Calculated properties

According to DFT-HSE06, AgSc<sub>2</sub>CSn [P4/mmm] (in the unit cell of MgSc<sub>2</sub>CSn) has a D(E) averaged from about 0.2 eV below to about 0.2 eV above E<sub>F</sub> of 0.268 states/eV per atom.
At the LAK level, Hf2PtS2Se4 [Cm] (+2% uniaxial strain along [001]) shows a m<sub>e</sub>* of 1.62 mₑ.
At the r2SCAN+D3(BJ) level, C<sub>2</sub>H<sub>4</sub>Sb<sub>4</sub> [P2<sub>1</sub>/c] shows an atomic volume of 17.9 Å³/atom.
According to DFT-r2SCAN, Hg<sub>3</sub>S<sub>2</sub>Se [P6<sub>3</sub>mc] (remark: doubtful) has an average nearest-neighbor distance ⟨d<sub>NN</sub>⟩ of 2.590 Å, a length of lattice vector c of 20.91 Å and a ⟨d<sub>NN</sub>⟩ (Hg site, 4-fold coordination) of 2.610 Å.
According to SevenNet-0+D3(BJ) (machine-learned potential), PdO<sub>2</sub>F<sub>2</sub> [P-1] (remark: without LO-TO splitting) has a maximum zone-center phonon frequency (no LO-TO splitting) of 1069 cm^-1.
According to DFT-r2SCAN, RbK4AuAs2 [R-3m] has a formation energy of -0.57 eV per atom.
According to DFT-r2SCAN, TaSn<sub>2</sub> [Fddd] has an atomic volume of 22.4 Å³/atom. In experiments on it, the volume is 22.04 Å³/atom (diffraction).
According to TASK, a 2D slab of WMoO<sub>6</sub> (ε<sub>biax</sub> = +1.6% in plane) (remark: doubtful) has an electron affinity of 6.40 eV.
At the MACE-MPA-0 (machine-learned potential) level, La<sub>3</sub>Fe<sub>2</sub>Ge<sub>4</sub> [C2/m] shows a formation energy of -0.61 eV per atom.
According to DFT-r2SCAN, Ta<sub>2</sub>OsIr<sub>2</sub>NiZn<sub>2</sub> [C2] (remark: doubtful: it includes the strain energy of another functional's geometry) has a total-energy difference E − E(ordered P-4m2) of 10.39 meV/atom.
According to DFT-r2SCAN, ZrCo6Ge4Si2 [P-6m2] (+3% biaxial strain in the (0001) plane, other dimensions held) has an average nearest-neighbor distance ⟨d<sub>NN</sub>⟩ of 2.422 Å, a minimum first-shell distance around Zr of 2.585 Å and a longest Zr–X distance (X = first-shell neighbor) of 3.190 Å.
At the DFT-r2SCAN level, Sn<sub>3</sub>CuAg<sub>2</sub> [R-3c] shows a formation energy of 0.10 eV per atom.
At the MACE-MPA-0 (machine-learned potential) level, Sr3Al3Si2SbO14 [P321] (+1.5% biaxial strain in the (0001) plane, other dimensions held) shows a total energy per atom referenced to zero strain of 3.984 meV/atom and an average in-plane stress (tensile positive) of 3.138 GPa.
At the OFR2 level, L12 Fe3Ga [Pm-3m] (+2% uniaxial strain along [110], other dimensions held) shows a D(E) averaged from about 0.2 eV below to about 0.2 eV above E<sub>F</sub> of 0.433 states/eV per atom, an average electron speed at the Fermi level of 3.009 10⁵ m/s, a spin polarization near the Fermi level of -44.47 %, a maximum spin magnetic moment on a single atom of 2.419 μB, a total energy per atom referenced to zero strain of 3.782 meV/atom and a uniaxial normal stress (compression negative) of 6.205 GPa. In the lab, unstrained Fe3Ga (Fm-3m) shows an ordered moment of 1.5 μB (for Fe, 298 K, site A).
At the DFT-HSE06 level, Sc<sub>2</sub>SbTe [R-3m] shows a D(E) averaged from about 0.2 eV below to about 0.2 eV above E<sub>F</sub> of 0.415 states/eV per atom and an average electron speed at the Fermi level of 6.074 10⁵ m/s.
According to HSE06+D3(BJ), W<sub>2</sub>Mo<sub>2</sub>S<sub>5</sub>Te<sub>3</sub> [P3m1] (-2.4% uniaxial deformation along [11-20], cell otherwise fixed) has a theoretical minimum direct energy gap of 1.139 eV.
At the MACE-MPA-0 (machine-learned potential) level, Ag7Cu3 [C2/m] (at 8 GPa) shows an atomic volume of 15.2 Å³/atom.
At the DFT (LDA) level, Mo<sub>2</sub>IrCo<sub>5</sub> [Amm2] shows a D(E) averaged from about 0.2 eV below to about 0.2 eV above E<sub>F</sub> of 1.099 states/eV per atom and a maximum spin magnetic moment on a single atom of 0.001 μB.
According to optB88-vdW, CrFe<sub>3</sub>Te<sub>4</sub> [P-43m] has a D(E) averaged from about 0.2 eV below to about 0.2 eV above E<sub>F</sub> of 1.424 states/eV per atom, a spin polarization near the Fermi level of -27.88 % and a maximum spin magnetic moment on a single atom of 1.975 μB.
At the DFT-PBEsol level, SnGe2SiO8 [P-4] shows a theoretical minimum direct energy gap of 3.301 eV.
At the DFT-r2SCAN level, Nb2VN3 [Cm] (+2.4% uniaxial strain along [100], other dimensions held) shows an average nearest-neighbor distance ⟨d<sub>NN</sub>⟩ of 2.142 Å, a minimum first-shell distance around N of 2.087 Å and a longest N–X distance (X = first-shell neighbor) of 2.263 Å.
According to DD-r2SCANH, C<sub>7</sub>H<sub>5</sub>AtO<sub>2</sub> [P2<sub>1</sub>] has a theoretical electronic band gap of 4.08 eV.
At the TM level, Fe2Ir3 [C2/m] (spins parallel) shows a D(E) averaged from about 0.4 eV below to about 0.4 eV above E<sub>F</sub> of 1.022 states/eV per atom, a spin polarization near the Fermi level of -2.33 % and a maximum spin magnetic moment on a single atom of 2.530 μB.
At the DFT-HSE06 level, NbC [Immm] shows a formation energy of -0.70 eV per atom. When NbC (Fm-3m) is measured, the formation enthalpy is -138.9 kJ/mol (298 K).